Computed values

Q: What does MACE-MPA-0 (machine-learned potential) give for ordered Hf1.5Zr1.5C2 in P3m1, trigonal?
A: The ΔEf is -0.76 eV atom⁻¹.

Q: What does optB88-vdW give for SnGeSeTe in R3m?
A: The average electron effective mass is 0.25 m_0.

Q: What does PBEsol give for a sheet of Zn3CdBr8 (on the lattice of Zn3CoBr8)?
A: The ionisation energy is 6.82 eV.

Task: estimate the PBEsol result for Li2Ni3Ga in R-3m.
Answer: lattice parameter a 4.748 Å, lattice parameter c 11.65 Å, calculated density 5.686 g/cc, nearest-neighbor distance averaged over all atoms 2.500 Å, minimum first-shell distance around Ga 2.377 Å and first-shell Ga bond distance (max.) 2.377 Å

Q: What does PBE give for PdNi3GeSi3 in Pm, monoclinic (+2% uniaxial strain along [010])?
A: The average volume per atom is 13.4 Å3/atom.

Task: estimate the PW91 result for W2Mo2S3Se5 in P3m1, trigonal.
Answer: computed lowest direct bandgap 0.631 eV

Task: estimate the LDA result for Cd3ZnS2Se2 in I4/mmm, tetragonal (remark: doubtful).
Answer: N(E) within ~0.2 eV of EF 0.172 states/eV per atom

Q: What does LDA give for nickel monoxide in P4/nmm, tetragonal?
A: The average volume per atom is 9.5 Å3/atom.
Measurements on NiO (Fm-3m) find a volume of 9.11 Å³/atom (diffraction).

Q: What does PBE give for RuNiAl2 in P4mm, tetragonal (+0.5% uniaxial strain along [001])?
A: The computed bandgap energy is 0.00 eV.

Q: What does PBEsol give for GeSiCSn in Pmn21, orthorhombic (+1% uniaxial strain along [001])?
A: The average volume per atom is 18.3 Å3/atom.

Q: What does HSE06 give for FeIn2S4 in Fd-3m (+2.4% uniaxial strain along [001])?
A: The total magnetic moment per atom is 0.57 Bohr magnetons per atom.

Q: What does HSE06 give for GeTiO4 in Cmmm (on the lattice of GeSiO4)?
A: The computed bandgap energy is 3.22 eV.